Computed values

Formula; Space group; Case; Method; Remark; Result; expt.
In2GaAlO6; Cm; ε_[100] = -2.4%, uniaxial; PBE; -; "d_max from In to its first coordination shell 2.394 Å; average strain perpendicular to the loading direction 0.853 %"; -
Mo2ReS3Se3; -; sheet, in-plane strain: -1.5%, biaxial; PET-MAD-S 1.6 (machine-learned potential); -; "strain-induced change in total energy 6.321 meV per atom; mean in-plane stress (σxx + σyy)/2 (negative in compression) -2.168 N/m"; -
HfZrSi2O8; Cm; -; HSEsol; -; calculated band gap 5.80 eV; -
1T-PtSe2; P-3m1; -; rev-vdW-DF2; -; "crystallographic density Dx 9.504 g cm⁻³; nearest-neighbor distance averaged over all atoms 2.539 Å; a-axis length 3.784 Å; cell length c 4.973 Å; average distance from the Pt site to its 6 nearest neighbors 2.539 Å"; density 9.53 g/cm³, a = 3.728, c = 5.081 Å (Cd(OH)2 type, 293 K, X-ray powder diffraction)
Sn3Ge4C; P3m1; -2.25% biaxial strain in (10-10), no Poisson relaxation; revPBE; doubtful; D(E) averaged from about 0.2 eV below to about 0.2 eV above EF 0.111 states/eV per atom; -
Ca2LaCP; P4mm; under 4 GPa pressure; r2SCAN; -; calculated band gap 0.00 eV; -
alpha-V2O5; Pmmn; (100)-plane biaxial strain: -1.5%; PBE; -; calculated direct band gap 2.050 eV; unstrained V2O5 (Pmmn): smallest direct gap 2.3 eV (powder, diffuse reflectance)
Re2Se3S; -; sheet, +0.75% biaxial strain in its plane; PET-MAD-S 1.6 (machine-learned potential); -; "strain-induced change in total energy 1.626 meV per atom; mean in-plane stress (σxx + σyy)/2 (negative in compression) 1.079 N/m"; -
Hf3ZrS8; P-4m2; -; PBE; -; electron band mass 0.49 m₀; -
InAl2BN4; P3m1; -; LDA; -; calculated band gap 0.00 eV; -
ThZnSe3; Cmcm; -; PBEsol; -; directionally averaged hole effective mass (harmonic mean) 0.263 m₀; -
CuPt-ordered GaP0.5As0.5; -; -; RPBE; -; directionally averaged hole effective mass (harmonic mean) 0.103 m₀; -
delta-AuSn; P63/mmc; +1% biaxial strain in the (10-10) plane; PET-OMat-S (machine-learned potential); -; V/N 24.0 Å³/atom; unstrained AuSn (P63/mmc): volume 22.35 Å³/atom (diffraction)
Y2GeSiO7; Cm; -; PBEsol; -; "a-axis length 6.917 Å; b lattice parameter 9.043 Å; cell length c 4.845 Å; crystallographic density Dx 4.374 g cm⁻³; nearest-neighbor distance averaged over all atoms 1.783 Å"; -
ordered Cd0.75Zn0.25S; Cm; ε_[100] = +2.4%, uniaxial; Stillinger-Weber (force field); -; V/N 23.8 Å³/atom; -
ZrTiTaN3; P3m1; -; rSCAN; -; D(E) averaged from about 0.2 eV below to about 0.2 eV above EF 0.392 states/eV per atom; -